{"compound": "trigonal ordered Sc0.125Al0.75Ga0.125N", "space_group": "P3m1, trigonal", "method": "r2SCAN", "lattice parameter a [Å]": 3.157, "lattice parameter c [Å]": 20.39, "density ρ [g/cm^3]": 3.666, "average distance from each atom to its closest neighbor [Å]": 1.906}
{"compound": "monoclinic NbO5Ta", "space_group": "Pm, monoclinic", "system": "at 5 GPa", "method": "HSE06@PBE", "calculated E_gap [eV]": 3.8}
{"compound": "rhombohedral ordered Nb0.5Ta0.5CrC2", "space_group": "R-3m, rhombohedral", "method": "PET-OMat-S (machine-learned potential)", "VRH shear modulus G [GPa]": 144.0, "Young's modulus (Voigt–Reuss–Hill average) [GPa]": 357.9, "C11 [GPa]": 424.5, "C12 [GPa]": 142.7, "C13 [GPa]": 144.2, "C33 [GPa]": 380.5}
{"compound": "rhombohedral HS2Sb", "space_group": "R3m, rhombohedral", "method": "rVV10", "lowest Γ-point phonon frequency excluding acoustic modes (imaginary reported as negative) [1/cm]": -173.8}
{"compound": "rhombohedral cadmium metastannate", "system": "+2% uniaxial strain along [11-20]", "method": "PET-OMAD-S+D3(BJ) (machine-learned potential)", "cell volume per atom [Å3/atom]": 13}
{"compound": "orthorhombic MnNi3Pt2", "space_group": "Pmmm, orthorhombic", "system": "at 4 GPa", "method": "MS2", "density of states N(E) averaged over approximately E_F ± 0.2 eV [states/eV per atom]": 0.660, "spin polarisation near the Fermi level [%]": -38.43, "max. atomic spin moment m_s [Bohr magnetons]": 3.692}
{"compound": "AuIn2", "space_group": "Fm-3m", "method": "HISS", "cell volume per atom [Å3/atom]": 23, "observed": "volume = 22.91 Å³/atom (diffraction)"}
{"compound": "trigonal Hg3S4Te2Zn3", "space_group": "P3m1, trigonal", "method": "MACE-MPA-0 (machine-learned potential)", "bulk elastic modulus [GPa]": 40}
{"compound": "trigonal HfNbS6Sn", "space_group": "P-31m, trigonal", "method": "rev-vdW-DF2", "cell volume per atom [Å3/atom]": 21}
{"compound": "tetragonal La3O7Pt2", "space_group": "I4/mmm, tetragonal", "method": "optB88-vdW", "remark": "doubtful: it includes the strain energy of another functional's geometry", "heat of formation [eV per atom]": -2.3}
{"compound": "Sn3P4", "space_group": "P-43m", "system": "+0.8% biaxial strain in the (111) plane", "method": "r2SCAN", "hole conductivity effective mass (directional harmonic mean) [m0]": 0.421, "median optical excitation energy [eV]": 3.807, "E_strain [meV/atom]": 1.100, "average of the two in-plane principal stresses (tension taken as positive) [GPa]": 0.898}
{"compound": "orthorhombic N4VW3", "space_group": "Fmm2, orthorhombic", "method": "r2SCAN", "calculated E_gap [eV]": 0.0}
{"compound": "hexagonal BaNi2Rh3", "space_group": "P6/mmm, hexagonal", "method": "PBEsol", "lattice parameter a [Å]": 5.345, "lattice parameter c [Å]": 3.959, "density ρ [g/cm^3]": 9.550, "average distance from each atom to its closest neighbor [Å]": 2.606}
{"compound": "hexagonal Ga3PdSr2", "space_group": "P6_3/mmc, hexagonal", "method": "PET-MAD-S 1.6 (machine-learned potential)", "VRH shear modulus G [GPa]": 33.21, "Young's modulus (Voigt–Reuss–Hill average) [GPa]": 82.13, "E − E(P-6m2) [meV/atom]": 71.20, "isotropic Poisson ratio (VRH)": 0.236, "isotropic aggregate V_P [km s⁻¹]": 3.935, "shear sound speed (polycrystalline) [km s⁻¹]": 2.311}
{"compound": "monoclinic Al2GaS3", "space_group": "C2/m, monoclinic", "method": "rev-vdW-DF2", "hole conductivity effective mass (directional harmonic mean) [m0]": 1.246}
{"compound": "TiNb2Ga3", "space_group": "Cmmm", "method": "HSE06", "density of states N(E) averaged over approximately E_F ± 0.2 eV [states/eV per atom]": 0.294, "VRH shear modulus G [GPa]": 65.57, "Young's modulus (Voigt–Reuss–Hill average) [GPa]": 171.7, "isotropic Poisson ratio (VRH)": 0.309, "isotropic aggregate V_P [km s⁻¹]": 5.562, "shear sound speed (polycrystalline) [km s⁻¹]": 2.924}
{"compound": "tetragonal CoCuTi2", "space_group": "P4/mmm, tetragonal", "method": "LDA", "remark": "doubtful: it includes the strain energy of another functional's geometry", "heat of formation [eV per atom]": -0.2}
{"compound": "trigonal Al3Co2", "space_group": "P-3m1, trigonal", "method": "PBEsol", "density of states N(E) averaged over approximately E_F ± 0.2 eV [states/eV per atom]": 0.782, "VRH shear modulus G [GPa]": 84.37, "Young's modulus (Voigt–Reuss–Hill average) [GPa]": 213.2, "C11 [GPa]": 258.9, "C12 [GPa]": 107.3, "C13 [GPa]": 76.87}
{"compound": "tetragonal Ga5OsU", "space_group": "P4/mmm, tetragonal", "system": "+3% biaxial strain in the (100) plane", "method": "CHGNet 0.3.0 (machine-learned potential)", "E_strain [meV/atom]": 7.675, "average of the two in-plane principal stresses (tension taken as positive) [GPa]": 2.614}
{"compound": "rhombohedral MoO6TaV2", "space_group": "R3, rhombohedral", "system": "+1.6% biaxial strain in the (0001) plane", "method": "LDA", "remark": "doubtful: the cells may differ in a second way, such as a distortion that only some of them made, so their differences needn't come from the stated change", "total magnetic moment per atom [μB/atom]": 0.3}
{"compound": "monoclinic In2MgSe3SiTe", "space_group": "Cm, monoclinic", "method": "PET-OMat-S (machine-learned potential)", "remark": "without LO-TO splitting", "highest Γ-point phonon frequency [1/cm]": 391}
{"compound": "rhombohedral Ga2N7Sc3Y2", "space_group": "R3m, rhombohedral", "system": "at 12 GPa", "method": "CHGNet 0.3.0+D3(BJ) (machine-learned potential)", "cell volume per atom [Å3/atom]": 11}
{"compound": "La4FeCuCo2Ge8", "space_group": "Cm", "system": "at 2.5 GPa", "method": "PBEsol", "density of states N(E) averaged over approximately E_F ± 0.4 eV [states/eV per atom]": 0.575}
{"compound": "rutile-type ZrO2", "space_group": "P42/mnm", "method": "r2SCAN", "heat of formation [eV per atom]": -3.7, "observed": "ZrO2 (baddeleyite, P21/c): formation enthalpy = -258.2 kcal/mol"}